Computed values

Q: What does rVV10 give for tritin octafluoride (P2$_1$/c, monoclinic)?
A: The K$_0$ is 30 GPa.

Q: What does SevenNet-0 (machine-learned potential) give for PbTaO3 (Pm-3m)?
A: The K$_0$ is 182 GPa.

Q: What does DFT (PBEsol) give for the V-Ru-Co compound V$_6$RuCo (Pm$\bar{3}$, cubic)?
A: The K$_0$ is 236 GPa.

Task: estimate the DFT (PBEsol) result for magnesium mercury lead phosphide (MgHgPb$_2$P$_4$) (I$\bar{4}$, tetragonal) (with the lattice vectors of MgHgSn$_2$P$_4$).
Answer: K$_0$ 71 GPa

Task: estimate the MACE-MPA-0 (machine-learned potential) result for Pt$_2$PdTeSe$_5$ (Cm, monoclinic) (remark: doubtful: it relaxed to a cell whose proportions differ from the given one's by over 8%).
Answer: K$_0$ 45 GPa

Task: estimate the MACE-MPA-0+D3(BJ) (machine-learned potential) result for Hf$_3$TiS$_2$Se$_6$ (P3m1, trigonal).
Answer: K$_0$ 33 GPa

Task: estimate the SevenNet-l3i5 (machine-learned potential) result for Mg$_2$Zn$_2$S$_3$Te (R3m, rhombohedral).
Answer: K$_0$ 51 GPa

Task: estimate the MACE-MPA-0 (machine-learned potential) result for CrTa4ZrB6 (P2/m).
Answer: K$_0$ 278 GPa

Q: What does PET-OMat-S (machine-learned potential) give for Hg3Zn4S3Te4 (R3m)?
A: The K$_0$ is 43 GPa.

Task: estimate the SevenNet-0 (machine-learned potential) result for TaWIr6 (P-6m2).
Answer: K$_0$ 332 GPa

Task: estimate the MACE-MPA-0 (machine-learned potential) result for the Hf-Pd-Au compound Hf$_4$Pd$_3$Au (Pm, monoclinic).
Answer: K$_0$ 137 GPa

Q: What does MACE-MPA-0 (machine-learned potential) give for ordered Mg$_{0.6}$Hg$_{0.4}$Se (I$\bar{4}$m2, tetragonal)?
A: The K$_0$ is 41 GPa.

Q: What does DFT (r2SCAN) give for the Ti-Nb-Ir compound Ti$_3$Nb$_3$Ir$_2$ (Pmm2, orthorhombic)?
A: The K$_0$ is 208 GPa.

Q: What does PET-OMat-S (machine-learned potential) give for LuCo2Ga2 (I4/mmm)?
A: The K$_0$ is 116 GPa.

Task: estimate the MACE-MPA-0 (machine-learned potential) result for the Au-Zn-In compound Au$_2$ZnIn$_3$ (Pn$\bar{3}$m, cubic).
Answer: K$_0$ 56 GPa

Task: estimate the DFT (r2SCAN) result for lead metastannate (R$\bar{3}$, rhombohedral).
Answer: K$_0$ 36 GPa

Task: estimate the DFT (PBEsol) result for Cu$_2$ZnPbS$_2$Se$_2$ (Fmm2, orthorhombic).
Answer: K$_0$ 67 GPa

Q: What does rev-vdW-DF2 give for boron tribromide (P6$_3$/m, hexagonal) (at 8 GPa)?
A: The K$_0$ is 50 GPa.

Task: estimate the hybrid DFT (HSE06) result for the Al-Co-Ni-Cu compound AlCoNiCu (Pmmm, orthorhombic) (remark: doubtful).
Answer: K$_0$ 141 GPa

Q: What does MACE-MPA-0 (machine-learned potential) give for the Mo-Fe-Ir compound MoFeIr$_2$ (P4/mmm, tetragonal)?
A: The K$_0$ is 290 GPa.

In the lab, Ti (P63/mmc) shows a bulk modulus of 110 GPa (polycrystal, 99.0% Ti, annealed bar).
Task: estimate the DFT (r2SCAN) result for fcc titanium.
Answer: K$_0$ 111 GPa

Q: What does PET-OMat-S (machine-learned potential) give for the Cu-Ag-Zn compound Cu$_3$AgZn (C2/c, monoclinic)?
A: The K$_0$ is 118 GPa.

Q: What does SevenNet-0 (machine-learned potential) give for iron(III) telluride (R$\bar{3}$, rhombohedral)?
A: The K$_0$ is 78 GPa.

Q: What does EAM (force field) give for the Ag-Cu compound Ag$_5$Cu$_3$ (P4/mmm, tetragonal)?
A: The K$_0$ is 113 GPa.

Q: What does PET-OMAD-S (machine-learned potential) give for Y$_5$SiS$_4$ (I4/m, tetragonal)?
A: The K$_0$ is 89 GPa.

Task: estimate the SevenNet-l3i5 (machine-learned potential) result for VSi$_3$C$_4$ (R3m, rhombohedral).
Answer: K$_0$ 203 GPa

Task: estimate the DFT (r2SCAN) result for the Ta-Ag compound TaAg (Cmme, orthorhombic).
Answer: K$_0$ 147 GPa

Task: estimate the DFT (r2SCAN) result for the rubidium potassium copper antimonide RbK4CuSb2 (R-3m).
Answer: K$_0$ 17 GPa

Q: What does DFT (PBEsol) give for magnesium cadmium mercury selenide (MgCdHgSe$_3$) (C222$_1$, orthorhombic)?
A: The K$_0$ is 50 GPa.

Q: What does DFT (PBEsol) give for the Mg-Co-Al compound Mg$_2$CoAl (P6$_3$/mmc, hexagonal)?
A: The K$_0$ is 77 GPa.

In the lab, Cr2N (P-31m) shows a bulk modulus of 275 GPa (powder, synchrotron X-ray diffraction in a diamond anvil cell).
Q: What does DFT (r2SCAN) give for dichromium nitride (Pbcn, orthorhombic)?
A: The K$_0$ is 301 GPa.

Q: What does rigid-ion Morse (force field) give for titanium tin oxide (TiSn$_2$O$_6$) (P$\bar{3}$1m, trigonal)?
A: The K$_0$ is 206 GPa.